* ordered Sn₀.₅Si₀.₅ [Pmma]: DFT-LDA atomic volume 25.6 Å³ per atom
* TiNbGe4 [F222], at 10 GPa: GGA-PBE atomic volume 15.4 Å³ per atom
* Hf₂CN [C2/m], R-3m order: SevenNet-l3i5 (machine-learned potential) atomic volume 12.1 Å³ per atom
* VHf₂IrO₈ [Imm2], at 10 GPa: r²SCAN atomic volume 10.9 Å³ per atom
* RhCoAu₂ [C2/m]: SevenNet-l3i5 (machine-learned potential) atomic volume 15.6 Å³ per atom
* RbInSn₂O₆ [I4̄2m], at 4 GPa: GGA-PBE atomic volume 13.1 Å³ per atom
* w-boron nitride [P6₃mc]: PBE+D3(BJ) atomic volume 5.9 Å³ per atom [measured: BN (F-43m): volume = 5.91 Å³/atom (diffraction)]
* zinc telluride [P6₃mc]: GGA-PBEsol atomic volume 28.0 Å³ per atom [measured: ZnTe (F-43m): volume = 28.22 Å³/atom (diffraction)]
* Li₆In₅Al [P3m1], at 10 GPa: DFT-LDA atomic volume 15.5 Å³ per atom
* ZrTa₂Nb₂N₅ [R3̄m]: vdW-DF-cx atomic volume 10.9 Å³ per atom
* PtCu₂Al [P2/m]: EAM (force field) (remark: doubtful: it relaxed to a cell whose proportions differ from the given one's by over 8%) atomic volume 13.1 Å³ per atom
* In₇P₄As₃ [Cm], +1.2% biaxial strain in the (001) plane: GGA-PBEsol atomic volume 26.8 Å³ per atom
* MoTiSe₃Te [P2₁/m], +1% uniaxial strain along [100]: rev-vdW-DF2 atomic volume 22.3 Å³ per atom
* tetragonal Ruddlesden-Popper Sr3Hf2O7 [I4/mmm], -1.6% biaxial strain in the (001) plane: GGA-PBE atomic volume 14.7 Å³ per atom
* MnPtNi₆ [Fm3̄m]: GGA-PBEsol atomic volume 11.3 Å³ per atom
* LaLuAl2O6 [P4/mmm], at 10 GPa: PET-OMAD-S (machine-learned potential) atomic volume 9.9 Å³ per atom
* GaAlNAs [P3m1]: PET-MAD-S 1.6 (machine-learned potential) atomic volume 16.5 Å³ per atom
* HfZrNb₂N₄ [Pmm2], -2% biaxial strain in the (001) plane: GGA-PBEsol atomic volume 10.7 Å³ per atom
* SiSbAsO₇ [P6₃]: GGA-PBE atomic volume 14.4 Å³ per atom
* Y₃ScCu₄ [Im3̄m]: DFT-LDA atomic volume 18.5 Å³ per atom
* Al4PAs3 [Amm2]: MACE-MPA-0 (machine-learned potential) atomic volume 22.7 Å³ per atom
* Ga4PAsSb2 [I-4]: r²SCAN atomic volume 24.9 Å³ per atom
* Mg₂PdAg [P4/mmm], +1.2% biaxial strain in the (110) plane: PET-OMat-S (machine-learned potential) atomic volume 17.7 Å³ per atom
* TiSi4C5 [R3m], at 4 GPa: DFT-LDA atomic volume 10.5 Å³ per atom